According to rVV10, C2H5O3Re (P21/c) has a V/N of 10.7 Å³ per atom. When it is measured, the volume is 11.16 Å³/atom (150 K, diffraction).
According to rMS-RPBEl, intermetallic CrAl (Fd-3m) (+1.5% equibiaxial strain in (110)) has a V/N of 14.1 Å³ per atom.
At the MACE-MPA-0 (machine-learned potential) level, YWAs3 (P21/m) shows a V/N of 30.1 Å³ per atom.
At the PET-OMat-S (machine-learned potential) level, the lutetium tantalum selenide LuTaSe4 (P2/c) (under an applied pressure of 0.5 GPa) shows a V/N of 24.6 Å³ per atom.
According to WC, the zirconium tantalum silicide Zr3Ta5Si8 (Pm) has a V/N of 15.9 Å³ per atom.
At the SevenNet-0 (machine-learned potential) level, intermetallic MgIr4Ga3 (R-3m) (under an applied pressure of 8 GPa) shows a V/N of 14.0 Å³ per atom.
According to HSE06, intermetallic Ni7Cu2 (P-31m) (under an applied pressure of 12 GPa) (remark: doubtful: the cell isn't fully relaxed) has a V/N of 10.6 Å³ per atom.
At the BEEF-vdW level, Ca3Mg6Sb2NAs3 (P31m) shows a V/N of 24.8 Å³ per atom.
According to PBEsol, intermetallic MnNiGa4 (P4/mmm) has a V/N of 14.3 Å³ per atom.
According to PBEsol, Zn3Mg2Se3Te2 (R3m) has a V/N of 26.2 Å³ per atom.
At the PET-MAD-S 1.6 (machine-learned potential) level, intermetallic Ag2Cu3 (I4/mmm) shows a V/N of 13.8 Å³ per atom.
At the SevenNet-l3i5 (machine-learned potential) level, intermetallic Mg2Y3Ga (P-3m1) shows a V/N of 25.5 Å³ per atom.
At the HSE06+D3(BJ) level, C46H54Si2 (P-1) (remark: doubtful: the cell isn't fully relaxed) shows a V/N of 9.2 Å³ per atom. As measured, it has a volume of 9.48 Å³/atom (123 K, diffraction).
According to MACE-MPA-0+D3(BJ) (machine-learned potential), C10H2CuF12O4 (P-1) (at 4 GPa) has a V/N of 10.1 Å³ per atom. As measured, C10H2CuF12O4 (P-1) at ambient pressure has a volume of 12.02 Å³/atom (100 K, diffraction).
According to r2SCAN+D3(BJ), Hf4SnS3Se7 (P3m1) (+1.6% uniaxial strain along [1-100]) has a V/N of 24.6 Å³ per atom.
At the HSE06 level, intermetallic Fe4Pt4Ni (I4/mmm) (under an applied pressure of 8 GPa) shows a V/N of 13.4 Å³ per atom.